Compound  Space group  System  experiment  Theory  Remark  Result
In2B4N3P3  P3m1  -  -  rev-vdW-DF2  -  E_form 0.41 eV atom⁻¹
Y2ScAlN4  R3m  -  -  PET-MAD-S 1.6 (machine-learned potential)  -  frequency of the lowest Γ-point optical mode (negative values denote imaginary frequencies) 118.7 cm^-1
Fe2Pb intermetallic  P63/mmc  -  -  AM05  -  net spin moment 1.53 μB per atom
lanthanum niobium oxide (LaNbO3)  Pm-3m  -  -  DFT (LDA)  -  N(E) within ~0.2 eV of E_F 0.495 states/eV per atom
Zn4SbB3O10  Cm  on the lattice of Cd4SbB3O10  -  PBE+D4  -  directionally averaged hole effective mass (harmonic mean) 2.646 m₀
InGa3TeSe3  P3m1  +1.5% biaxial strain in the (0001) plane  -  r2SCAN+rVV10  -  E_strained − E_unstrained 3.839 meV/atom; half-trace of the in-plane stress tensor (compression negative) 1.470 GPa
CrAuZn2 intermetallic  P4/mmm  -  -  DFT-PBE  not the ground state  N(E) within ~0.2 eV of E_F 0.454 states/eV per atom; mean carrier speed at the Fermi energy 4.204 10⁵ m/s; near-E_F spin polarization -13.33 %; largest atomic spin magnetic moment 2.946 μ_B
ZnGeN2  R3m  on the lattice of ZnSiN2  unstrained ZnGeN2 (Pna21): highest zone-centre phonon 785.9 cm⁻¹ (single crystal, polarized micro-Raman)  SevenNet-l3i5 (machine-learned potential)  without LO-TO splitting  maximum zone-center phonon frequency (no LO-TO splitting) 830 cm^-1
scandium zinc aluminum carbide (ScZnAlC2)  P-4m2  -  -  DFT-PBE  -  E_form 0.33 eV atom⁻¹
BN  -  2D form, +1.2% uniaxial strain along a shortest lattice vector  -  DFT (r2SCAN)  -  VBM depth below vacuum 6.06 eV
CSi3  P3m1  -  -  DFT-PBE  -  volume 14.9 Å^3/atom
manganese cadmium sulfide (MnCd2S3)  I-4m2  -  -  hybrid DFT (HSE06)  -  net spin moment 0.00 μB per atom
ordered Ca0.5Sr0.5SnO3  I-42m  -  -  MACE-MPA-0 (machine-learned potential)  -  frequency of the lowest Γ-point optical mode (negative values denote imaginary frequencies) -136.7 cm^-1
lithium tantalum oxide (LiTa3O8)  Pmmn  -  -  SevenNet-l3i5 (machine-learned potential)  -  frequency of the lowest Γ-point optical mode (negative values denote imaginary frequencies) -212.3 cm^-1
Nb3Co3SnGeSi2  Pm  -  -  PET-OMat-S (machine-learned potential)  -  volume 15.8 Å^3/atom
ordered W0.5Mo0.5Co3  P4/mmm  -  -  DFT-PBEsol  -  N(E) within ~0.2 eV of E_F 0.810 states/eV per atom; near-E_F spin polarization -11.05 %; largest atomic spin magnetic moment 0.278 μ_B
hafnium titanium oxide (HfTi2O6)  C2  -  -  DFT-PBEsol  -  a-axis lattice constant 10.29 Å; unit-cell edge length b 5.730 Å; c 6.394 Å; crystallographic density D_x 3.261 g/cm3; mean nearest-neighbour distance 1.821 Å; lattice angle β of the conventional cell 90.88 degrees
Sn2GePb2  Imm2  -  -  PET-OMAD-S (machine-learned potential)  -  shear modulus (VRH average) 14.39 GPa; modulus of elasticity (Hill average) 38.28 GPa; Poisson's ratio ν_H in the Hill approximation 0.330; longitudinal sound speed in the polycrystalline material 2.862 km s⁻¹; aggregate shear-wave velocity V_S 1.442 km s⁻¹; elastic Debye temperature θ_D 147.5 K
ordered Mg0.5Zn0.5O  R3m  -2.25% biaxial strain in the (10-10) plane, other dimensions held  Mg0.5Zn0.5O (alloy, P63mc): band gap 4.5 eV (film)  HSE06@PBE  -  theoretical smallest direct gap 3.580 eV
Zr2Ti2Si3Ge  Pm  -1.2% biaxial strain in the (100) plane  -  DFT-PBE  -  N(E) within ~0.2 eV of E_F 0.355 states/eV per atom; E_strained − E_unstrained 4.023 meV/atom; half-trace of the in-plane stress tensor (compression negative) -3.177 GPa
zinc-blende ZnTe  -  +1.5% biaxial strain in the (001) plane  unstrained ZnTe (cubic, F-43m): electronic permittivity 7.3 (300 K)  AM05  doubtful  average high-frequency dielectric constant 9.256
MnFeNi2  Pmmm  -  -  PW91  -  E_form -0.08 eV atom⁻¹
ZrSeTe  -  2D form, -1% biaxial strain in its plane  -  MS2  -  workfunction 4.98 eV
Nb  Im-3m  -  bulk modulus 169 GPa (bcc)  DFT-PBE  -  compression modulus 169 GPa